Computed values

formula & symmetry & system & method & remark & result & experimental value \\
\hline
β-tin silicon & I4$_1$/amd & +1.2% uniaxial deformation along [110] & PET-OMAD-S (machine-learned potential) & - & lowest ω$_{opt}$(Γ) (< 0 if imaginary) 136.7 1/cm & - \\
ZnGeSe$_2$ & R-3m & - & PBE & - & density of electronic states g(E) within roughly 0.2 eV on either side of the Fermi level 0.133 states/eV per atom & - \\
manganese(II) telluride & P6$_3$/mmc & +2% uniaxial deformation along [11-20] & PBEsol & not the ground state & density ρ 7.211 g/cm^3 & unstrained MnTe (α, NiAs type, P63/mmc): density 6.14 g/cm³ (from older lattice constants, X-ray lattice constants) \\
ordered GaSe$_{0.5}$S$_{0.5}$ & Pmn2$_1$ & - & MACE-MPA-0 (machine-learned potential) & - & formation energy -0.55 eV atom⁻¹ & - \\
anatase TiO2 & I41/amd & +1% biaxial strain in the (001) plane & LDA & - & atomic volume 11.2 Å³ per atom & unstrained TiO2 (I41/amd): volume 12.01 Å³/atom (diffraction) \\
monoclinic gallium sesquisulfide & Cc & - & PBE+D3(BJ) & - & conduction-band effective mass 0.24 m_0 & - \\
Fe$_3$Ni$_3$C$_2$ & C2 & -3% uniaxial deformation along [001] & PBEsol & - & density of electronic states g(E) within roughly 0.2 eV on either side of the Fermi level 0.792 states/eV per atom; spin polarisation of the electronic states near the Fermi level -32.67 %; largest on-site spin moment 1.843 μB; strain energy 6.160 meV atom⁻¹; longitudinal stress in uniaxial tension (+) or compression (−) -6.504 GPa & - \\
Li$_2$AgF$_3$ & P6$_3$/mcm & - & PBE & - & lowest ω$_{opt}$(Γ) (< 0 if imaginary) 16.11 1/cm; mean high-frequency relative permittivity 2.944; zero-frequency electronic refractive index (directional average) 1.716 & - \\